KICl<sub>2</sub> (potassium iododichloride) (P6<sub>3</sub>/mmc, #194) by r²SCAN => theoretical direct band gap 2.332 eV
2H-tungsten(IV) telluride by PBE0@PBE => theoretical direct band gap 2.091 eV
Sr<sub>3</sub>Al<sub>2</sub>O<sub>6</sub> (tristrontium aluminate) (I4/mmm, #139), (1 0 1) facet, film thickness 3.7 Å by GGA-PBEsol => theoretical direct band gap 2.960 eV [observed: bulk Sr3Al2O6 (Pa-3): band gap 6.3 eV]
SiTe<sub>2</sub> (silicon ditelluride) (P2<sub>1</sub>/c, #14), 2D sheet, 1 ML by HSE03 => theoretical direct band gap 2.046 eV
CuGa<sub>2</sub>AsTe<sub>2</sub>, slab model of the (100) surface, ca. 10 Å thick, in the ordered crystal's own setting, outermost As sites occupied by Sb by r²SCAN (remark: doubtful: the gap is so narrow that the bands may be crossed or inverted) => theoretical direct band gap 0.063 eV
Sn<sub>2</sub>PtSe<sub>6</sub> (P-31m, #162), 2D sheet, 1 ML by r2SCAN+rVV10+SOC => theoretical direct band gap 1.791 eV
Sr<sub>2</sub>GeO<sub>4</sub> (strontium orthogermanate) (Fddd, #70) by HISS => theoretical direct band gap 6.257 eV
MgZn<sub>3</sub>O<sub>4</sub> (C2/m, #12), (1 0 0) facet, film thickness 11.0 Å by HSEsol => theoretical direct band gap 3.216 eV [observed: MgZn3O4 (alloy, P63mc): band gap 3.83 eV (film, optical absorption)]
La2CrO6 (C2/c), (001) surface, 8.0 Å film by HSE => theoretical direct band gap 3.672 eV [observed: bulk La2CrO6 (C2/c): band gap 2.39 eV (powder, diffuse reflectance absorption edge)]
SnPS<sub>3</sub> (R-3, #148), 2D sheet, 3 monolayers by rev-vdW-DF2 => theoretical direct band gap 1.701 eV
HgBiAs (R3m, #160), (11-20) facet, film thickness 8.0 Å by r²SCAN => theoretical direct band gap 1.021 eV
CsRbAuCl (R3m), (11-20) surface, 12.0 Å film by r2SCAN+D3(BJ) => theoretical direct band gap 3.122 eV
HfSeHBr (R3m, #160), 2D sheet, 2 monolayers by HISS+SOC => theoretical direct band gap 1.848 eV, reciprocal of the direction-averaged inverse hole effective mass 0.468 m_e
Rb<sub>2</sub>CdF<sub>2</sub>Cl<sub>2</sub> (I4/mmm, #139) by r²SCAN => theoretical direct band gap 4.696 eV
CrS<sub>2</sub> (chromium disulfide) (R3m, #160), 2D sheet, 4 monolayers by HISS => theoretical direct band gap 0.989 eV
Cu<sub>2</sub>HfS<sub>3</sub> (C2/m, #12), (1 1 0) facet, film thickness 10.8 Å by HSE => theoretical direct band gap 1.828 eV